- Ga<sub>2</sub>Se<sub>2</sub>Te in I4<sub>1</sub>md, no. 109, (001) plane strained biaxially by +0.75%: GGA-PBEsol calculated electronic band gap 1.60 eV
- tungsten(IV) selenide (WSe<sub>2</sub>) in P-6m2, no. 187, at 0.5 GPa: GFN1-xTB (tight binding) harmonic mean of the directional hole effective masses 0.866 m₀; vs experimental value: WSe2 (1H monolayer, P63/mmc): hole mass = 0.4 m_e (monolayer, doped, scanning SET compressibility)
- ordered Y<sub>2</sub>Te<sub>0.75</sub>Se<sub>0.25</sub> in Amm2, no. 38: GGA-PBEsol bulk modulus K 67 GPa
- Sn<sub>3</sub>Rh<sub>6</sub>SrAs in P-6m2, no. 187: LAK density of states N(E) averaged over approximately E<sub>F</sub> ± 0.4 eV 0.414 states/eV per atom
- Hf2Pt3 in Cmcm: PET-MAD-S 1.6 (machine-learned potential) lowest optical phonon frequency at Γ (imaginary shown as negative) 49.68 1/cm
- hexagonal β-CuCNS, -1.5% uniaxial deformation along [11-20]: GGA-PBEsol harmonic mean of the directional hole effective masses 0.762 m₀, strain-induced change in total energy 0.487 meV atom⁻¹, uniaxial stress (+ tensile, − compressive) -0.564 GPa
- HfSnSe4 in P-3m1, +2% biaxial strain in the (0001) plane: r2SCAN+D3(BJ) a-axis lattice constant 3.860 Å, lattice parameter c 12.30 Å, mass per unit volume 6.413 g/cm3, average nearest-neighbor distance ⟨d<sub>NN</sub>⟩ 2.705 Å, minimum first-shell distance around Sn 2.722 Å, distance from tin to the furthest atom in its first coordination sphere 2.722 Å
- AlTlPAs in I4<sub>1</sub>md, no. 109: r²SCAN formation energy per atom 0.01 eV per atom
- Ni<sub>4</sub>Pt<sub>3</sub> in Immm, no. 71, moments aligned ferromagnetically: GGA-PBEsol density of states N(E) averaged over approximately E<sub>F</sub> ± 0.4 eV 1.508 states/eV per atom, spin polarisation near the Fermi level -38.47 %, maximum atom-resolved spin moment 0.672 Bohr magnetons
- ZrICl in P-1, no. 2: r2SCAN+D3(BJ) formation energy per atom -1.62 eV per atom
- Sc<sub>2</sub>Y<sub>3</sub>SiTe<sub>5</sub> in C2/m, no. 12, (010) plane strained biaxially by +1.6%: PET-OMat-S (machine-learned potential) atomic volume 30.4 Å^3/atom
- W2V2CN3 in Cmmm: GGA-PBEsol calculated electronic band gap 0.00 eV